Computed values

Q: What does SevenNet-l3i5+D3(BJ) (machine-learned potential) give for rhombohedral bismuth selenide?
A: The V/N is 28.3 A^3/atom.
Experimentally, it has a volume of 28.38 Å³/atom (diffraction).

Q: What does Stillinger-Weber (force field) give for Cd2Zn2S3Se (Pmm2, #25)?
A: The V/N is 22.9 A^3/atom.

Task: estimate the r2SCAN meta-GGA result for Cd2ZnTe3 (Imm2).
Answer: V/N 32.9 A^3/atom

Q: What does PET-OMat-S (machine-learned potential) give for vanadium chromium aluminum oxide (VCr2AlO6) (R3, #146) (remark: not the ground state)?
A: The V/N is 10.0 A^3/atom.

Q: What does DFT (PBEsol) give for mercury zinc selenide (HgZnSe2) (P3m1, #156)?
A: The V/N is 25.6 A^3/atom.

Q: What does PET-OMat-S (machine-learned potential) give for Nb2GeS (Imm2, #44)?
A: The V/N is 16.9 A^3/atom.

Task: estimate the DFT (PBEsol) result for potassium hexafluorocobaltate(III) (Fm-3m, #225).
Answer: V/N 16.6 A^3/atom

Q: What does r2SCAN meta-GGA give for intermetallic AuAg9Bi2 (Cmmm, #65)?
A: The V/N is 19.4 A^3/atom.